crystal; symmetry; system; theory; remark; result; experimental value
O2Ti(B); -; -; r2SCAN; -; "density 3.699 g/cm³; mean distance to the nearest neighbour 1.856 Å; lattice constant a 12.21 Å; lattice constant b 3.744 Å; lattice constant c 6.560 Å; β of the conventional cell 107.0 °"; density = 3.73 g/cm³ (TiO2(B), monoclinic), a = 12.179, b = 3.741, c = 6.525 Å (powder, diffraction, on the paper's own axes)
Cs2I6InLi; P4/mmm, no. 123; external pressure of 0.5 GPa; PBEsol; -; change in volume -3.123 %; -
GeO8SiSn2; Cmmm, no. 65; under uniaxial strain of +1.5% in the [010] direction; PBEsol; doubtful: the differences between the cells may be largely numerical noise or rounding; hole mass (harmonic mean over directions) 1.399 m_e; -
LiCa3MgB3N6; R-3m; +2.4% biaxial strain in the (0001) plane; r2SCAN; -; strain normal to the (0001) plane -1.383 %; -
Ge3PdPt5; Amm2, no. 38; external pressure of 12 GPa; SCAN; -; density of states within about 0.2 eV of the Fermi level 0.198 states/eV per atom; -
Au2PPbSb; Amm2, no. 38; -; PBE; -; formation energy 0.0 eV/atom; -
F3LiNa2; P-3m1, no. 164; +2% (0001) biaxial strain; PBE; -; volume 12 Å³/atom; -
In3Ag5O4; Cm; -; PBEsol; -; "lattice constant a 6.473 Å; lattice constant b 6.672 Å; lattice constant c 10.36 Å; density 7.083 g/cm³; mean distance to the nearest neighbour 2.086 Å; β of the conventional cell 96.63 °"; -
RhRu2Ta; P4/mmm, no. 123; -; SevenNet-0 (machine-learned potential); -; "elastic constant C44 34.11 GPa; Poisson's ratio (Hill average) 0.429; longitudinal speed of sound in a polycrystal 4.898 km/s; transverse speed of sound in a polycrystal 1.721 km/s; elastic Debye temperature 236.8 K"; -
LuNbO4; P-4m2; -; SevenNet-l3i5 (machine-learned potential); -; volume 11 Å³/atom; -
H-BLaO3; -; -; PBEsol; -; mean electron effective mass 1.91 m_e; -
BaCaSb4; Pm, no. 6; -2% (100) biaxial strain; PET-OMAD-S (machine-learned potential); -; volume 30 Å³/atom; -
HfO6Sr2Zr; Pmm2, no. 25; -; PBEsol; doubtful; hole mass (harmonic mean over directions) 1.361 m_e; -
Si3Sn; P2/m, no. 10; -; GFN1-xTB (tight binding); -; volume 24 Å³/atom; -
B2CoFe3; Fmm2, no. 42; -0.8% (010) biaxial strain; PET-OMat-S (machine-learned potential); -; "energy relative to the unstrained cell 1.596 meV/atom; mean in-plane stress, positive in tension -3.575 GPa"; -
wurtzite InSb; P63mc, no. 186; +1.5% axial strain along [1-100] at fixed cross-section; PET-OMAD-S (machine-learned potential); without LO-TO splitting; highest zone-center phonon frequency 170 cm-1; unstrained InSb (zinc blende, F-43m): highest zone-centre phonon = 180 cm⁻¹ (Raman spectroscopy)
In2Se4Zn; Aem2, no. 39; -; PBE; doubtful: it includes the strain energy of another functional's geometry; formation energy -0.6 eV/atom; -
SSe3V2; P3m1, no. 156; -; HSE06; -; largest spin moment on one atom 1.131 μB; -
ZrMo3N4; Cmmm; -; PET-OMat-S (machine-learned potential); without LO-TO splitting; highest zone-center phonon frequency 559 cm-1; -
Ba2Ca2CdO8Pd3; P4/mmm, no. 123; -; r²SCAN+rVV10; -; density of states within about 0.4 eV of the Fermi level 0.224 states/eV per atom; -
HfNb; R-3m, no. 166; -; PET-OMAD-S (machine-learned potential); -; volume 20 Å³/atom; -
δ-Pd2Al3; P-3m1; +3% biaxial strain in the (11-20) plane; PBEsol; -; theoretical band gap 0.0 eV; -
Fe3Mn3N2Sn2; P-4m2, no. 115; +1.6% (100) biaxial strain; PBEsol; -; "density of states within about 0.2 eV of the Fermi level 0.843 states/eV per atom; spin polarisation near the Fermi level -13.17 %; largest spin moment on one atom 2.472 μB"; -
SnGeSe2; -; sheet, +2% biaxial strain in its plane; PBEsol; -; "mean distance to the nearest neighbour 2.594 Å; height between the outermost atoms 2.656 Å; shortest distance from Se to its first shell of neighbours 2.513 Å; longest distance from Se to its first shell of neighbours 3.142 Å"; -